DFT (PBEsol) gives hcp Ir (P63/mmc) (-2% biaxial strain in the (0001) plane) (remark: without LO-TO splitting) an ω$_{max}$(Γ) of 201 1/cm. DFT (r2SCAN) gives Ag3VO4 (C2/c) (-2.25% biaxial strain in the (001) plane, other dimensions held) (remark: without LO-TO splitting) an ω$_{max}$(Γ) of 833 1/cm. In the lab, unstrained Ag3VO4 (C2/c) shows a highest zone-centre phonon of 822 cm⁻¹ (powder, 295 K, Raman spectroscopy). PET-MAD-S 1.6 (machine-learned potential) predicts that HfSi$_2$CGe$_2$ (No. 156) (remark: without LO-TO splitting) has an ω$_{max}$(Γ) of 694 1/cm. rigid-ion Morse (force field) gives SnTiSi2O8 (Pmmm) (remark: without LO-TO splitting) an ω$_{max}$(Γ) of 975 1/cm. PBE+D3 gives cuprite (dicopper oxide) (under uniaxial strain of +1.5% in the [111] direction) (remark: without LO-TO splitting) an ω$_{max}$(Γ) of 631 1/cm. Measurements on unstrained Cu2O (Pn-3m) find a highest zone-centre phonon of 79 meV, or 637 cm⁻¹ (Γ4- (Γ15-) mode). PET-MAD-S 1.6 (machine-learned potential) predicts that Cd$_{10}$SSe$_8$Te (No. 8) (remark: without LO-TO splitting) has an ω$_{max}$(Γ) of 253 1/cm. DFT-LDA gives hcp aluminum (No. 194) ([1$\bar{1}$00]–[11$\bar{2}$0] shear strain: +4.5%) (remark: without LO-TO splitting) an ω$_{max}$(Γ) of 312 1/cm. EAM (force field) gives B2 MgAg (Pm-3m) (-1.5% biaxial strain in the (001) plane) (remark: without LO-TO splitting) an ω$_{max}$(Γ) of 244 1/cm. DFT (PBEsol) gives Y$_2$InN$_3$ (No. 71) (remark: without LO-TO splitting) an ω$_{max}$(Γ) of 511 1/cm. DFT (PBEsol) predicts that InBGaAl$_2$As$_5$ (No. 160) (remark: without LO-TO splitting) has an ω$_{max}$(Γ) of 618 1/cm. DFT (PBEsol) gives a free-standing 2D crystal of HfSTe (biaxial in-plane strain ε = -1.2%) (remark: without LO-TO splitting) an ω$_{max}$(Γ) of 303 1/cm. MACE-MPA-0 (machine-learned potential) predicts that Sr$_2$HfTiO$_6$ (No. 38) (remark: without LO-TO splitting) has an ω$_{max}$(Γ) of 778 1/cm. non-SCC DFTB (tight binding) gives alpha-quartz SiO2 (P3121) (+2% biaxial strain in the (0001) plane) (remark: without LO-TO splitting) an ω$_{max}$(Γ) of 1188 1/cm. Experiment gives unstrained SiO2 (P3221) a highest zone-centre phonon of 1157 cm⁻¹ (1.5 K, infrared reflectivity fit). SevenNet-l3i5 (machine-learned potential) predicts that Cs$_2$Zn$_3$N$_2$Se (No. 191) (remark: without LO-TO splitting) has an ω$_{max}$(Γ) of 760 1/cm. MACE-MPA-0 (machine-learned potential) gives Bi$_2$IrFeO$_6$ (No. 99) (remark: without LO-TO splitting) an ω$_{max}$(Γ) of 611 1/cm. MACE-MPA-0 (machine-learned potential) predicts that ferroelectric lithium tantalate (remark: without LO-TO splitting) has an ω$_{max}$(Γ) of 894 1/cm. MACE-MPA-0 (machine-learned potential) gives gallium(III) arsenide (GaAs) ([110]–[001] shear strain: +4.5%) (remark: without LO-TO splitting) an ω$_{max}$(Γ) of 251 1/cm. In the lab, unstrained GaAs (F-43m) shows a highest zone-centre phonon of 269.1 cm⁻¹ (polycrystal, 295 K, micro-Raman). GFN1-xTB (tight binding) gives gallium(III) phosphide (GaP) (lattice fixed to that of InP) (remark: without LO-TO splitting) an ω$_{max}$(Γ) of 224 1/cm. Measurements on unstrained GaP (zinc blende, F-43m) find a highest zone-centre phonon of 367.3 cm⁻¹ (300 K, Raman scattering). DFT (PBEsol) gives Al$_5$As$_4$Sb (No. 119) ((001) plane strained biaxially by +0.5%) (remark: without LO-TO splitting) an ω$_{max}$(Γ) of 370 1/cm. DFT-LDA predicts that Zr$_3$Te$_2$S (No. 155) ((0001) plane strained biaxially by +1.6%) (remark: without LO-TO splitting) has an ω$_{max}$(Γ) of 258 1/cm. DFT (r2SCAN) gives Zr2N2S (P63/mmc) (+1.5% shear strain between [1-100] and [11-20]) (remark: without LO-TO splitting) an ω$_{max}$(Γ) of 647 1/cm. PET-OMat-S (machine-learned potential) gives HfTaAlC (No. 164) (remark: without LO-TO splitting) an ω$_{max}$(Γ) of 640 1/cm. DFT (PBE) predicts that zabuyelite (lithium carbonate) (under biaxial strain of -2.25% in the (100) plane, other dimensions fixed) (remark: without LO-TO splitting) has an ω$_{max}$(Γ) of 1470 1/cm. In the lab, unstrained Li2CO3 (C2/c) shows a highest zone-centre phonon of 1468 cm⁻¹ (powder, ATR infrared spectroscopy). DFT (PBE) gives MgZnSe$_2$ (No. 166) (remark: without LO-TO splitting) an ω$_{max}$(Γ) of 259 1/cm. PET-OMat-S (machine-learned potential) gives Li$_2$MnN$_2$ (No. 164) (under uniaxial strain of -0.75% in the [1$\bar{1}$00] direction) (remark: without LO-TO splitting) an ω$_{max}$(Γ) of 674 1/cm. vdW-DF-C09 predicts that trigonal Te (P3121) (at 1.5 GPa) (remark: without LO-TO splitting) has an ω$_{max}$(Γ) of 125 1/cm. Experimentally, Te (P3221) at ambient pressure has a highest zone-centre phonon of 141 cm⁻¹ (Raman at room temperature). DFT (PBEsol) predicts that PbGe$_3$Se$_8$ (No. 65) (remark: without LO-TO splitting) has an ω$_{max}$(Γ) of 195 1/cm. DFT (PBEsol) gives Ca$_2$ZnAs$_2$ (No. 139) (remark: without LO-TO splitting) an ω$_{max}$(Γ) of 330 1/cm. MACE-MPA-0 (machine-learned potential) predicts that TlPbI2Br (P4/mmm) (remark: without LO-TO splitting) has an ω$_{max}$(Γ) of 91 1/cm. PET-OMat-S (machine-learned potential) gives LaHf$_3$Bi$_5$ (No. 189) (remark: without LO-TO splitting) an ω$_{max}$(Γ) of 151 1/cm. DFT (PBEsol) predicts that SrCaF$_4$ (No. 166) ((0001) plane strained biaxially by +1.5%) (remark: without LO-TO splitting) has an ω$_{max}$(Γ) of 324 1/cm. PET-OMat-S (machine-learned potential) predicts that Mg$_2$ZnO$_3$ (No. 164) ((0001) plane strained biaxially by -1%) (remark: without LO-TO splitting) has an ω$_{max}$(Γ) of 607 1/cm.